the RPA on formation and cohesion (on r2SCAN's orbitals) gives vanadium aluminum carbide MAX phase in P6₃/mmc an E_f (RPA) of -0.54 eV/atom. In experiments on it, the formation enthalpy is -188 kJ/mol (give or take 0.037, at 298 K, from a reaction's equilibrium temperature). DFT-r2SCAN gives Ti2VPt5 in P4/mmm a formation energy per atom of -0.8 eV/atom. DFT-r2SCAN predicts that La₃Pd₄Ge₄ in Immm has a crystal density of 8.30 g/cm³, an energy relative to competing phases of 61 meV atom⁻¹, an E_coh of 4.88 eV/atom and a DOS at the Fermi level of 0.54 per eV per atom. DFT-HSE06 predicts that Cs3OCl in Pnma has a computed VBM–CBM gap of 2.9 eV. DFT-r2SCAN gives ZrCoGe₂ in Pbam a crystal density of 7.94 g/cm³, an energy relative to competing phases of 17 meV atom⁻¹, an E_coh of 5.05 eV/atom and a DOS at the Fermi level of 0.46 per eV per atom. DFT-r2SCAN gives Fe₁₃Ge₃ (210) in Pm-3m a γ_surf of 2.0 J m⁻². derived from diffusion Monte Carlo on cohesion (with LDA's fixed nodes) and from the RPA on formation and cohesion (on r2SCAN's orbitals) predicts that LiHC₂O₂ in P-1 has a RPA underestimation of the cohesive energy of 0.32 eV/atom. DFT-r2SCAN predicts that Fe₂TcAl (110) in Fm-3m has a γ_surf of 2.2 J m⁻². HSE06, with r2SCAN's spin-orbit correction predicts that SiAs4Se8 in F-43m has a computed band-gap energy (Eg) in the PV cell of 0.99 eV. DFT-r2SCAN gives Fe3Ge2Si in P6/mmm a net spin moment of 0.0 Bohr magnetons per atom. DFT-r2SCAN predicts that Tc₃Pd in P6₃/mmc has a formation energy per atom of -0.1 eV/atom. DFT-r2SCAN predicts that the (11-23) surface of Ca2Al3Si in R-3m has an E_vac − EF of 3.3 eV. DFT-r2SCAN predicts that La₂Cu₂Pb in Cmmm has a formation energy per atom of -0.4 eV/atom. DFT-HSE06 gives TmCrB4 in Pbam (remark: 4f levels left out) a computed VBM–CBM gap of 0.0 eV. derived from r2SCAN and from diffusion Monte Carlo on cohesion (with LDA's fixed nodes) gives Ca₃AlN₃ in P2₁/c a cohesive energy per unit volume from diffusion Monte Carlo of 0.312 eV/Å³. DFT-r2SCAN predicts that Tb2PtGe3 in P6/mmm has a crystal density of 9.78 g/cm³, an energy relative to competing phases of 6 meV atom⁻¹ and a DOS at the Fermi level of 0.32 per eV per atom. DFT-r2SCAN predicts that La₁₂Ni₆Pb (310) in Im-3 (spin-unpolarized) has a γ_surf of 0.9 J m⁻². SCAN predicts that Ba₃Hf₂O₇ in I4/mmm has a net spin moment of 0.0 Bohr magnetons per atom. DD-r2SCANH with spin-orbit coupling predicts that Ba₃Ti₂O₇ in I4/mmm has an offset of the lowest direct gap above the band gap computed with DD-r²SCANH of 0.00 eV. r2SCAN+rVV10 gives Pt₅InAs in P4/mmm an average volume per atom of 16 Å3/atom. DFT-HSE06 predicts that BeAl2SiN4 in Pmn21 has an average volume per atom of 9 Å3/atom. DFT-r2SCAN predicts that Ba₃PdIn₂ in C2/c has a B0 of 25 GPa. DFT-r2SCAN gives ZrSnO4 in Cmmm an average volume per atom of 13 Å3/atom. DFT-r2SCAN gives Co2HfAl in Fm-3m a net spin moment of 0.0 Bohr magnetons per atom. In the lab, it shows a saturation moment per atom of 0.205 μB. DFT-r2SCAN gives Ti₃NbAu₂C₂ in P3m1 a formation energy per atom of -0.7 eV/atom. DFT-r2SCAN predicts that Mn₁₃Fe₃ in Amm2 has a modulus of elasticity in shear of 55 GPa and a Young's modulus E of 137 GPa. r2SCAN+rVV10 gives Ba(PF6)2 in P-4m2 an average volume per atom of 15 Å3/atom. DFT-PBEsol predicts that MgSnO3 in R3c has a B0 of 164 GPa. r2SCAN+rVV10 predicts that LiRh2Bi in Fm-3m has a formation energy per atom of -0.3 eV/atom. DFT-HSE06 predicts that KNa₇Al₈Si₈O₃₂ in P1 has a computed VBM–CBM gap of 6.3 eV. DFT-r2SCAN gives HfPtGa in Pnma a crystal density of 14.21 g/cm³, an energy relative to competing phases of 64 meV atom⁻¹, an E_coh of 5.94 eV/atom and a DOS at the Fermi level of 0.46 per eV per atom. r2SCAN+U gives LiNbO3-type manganese metastannate a B0 of 180 GPa. When MnSnO3 (perovskite, Pnma) is measured, the bulk modulus is 196 GPa (high-pressure phase, extrapolated to zero pressure, diamond-anvil powder XRD).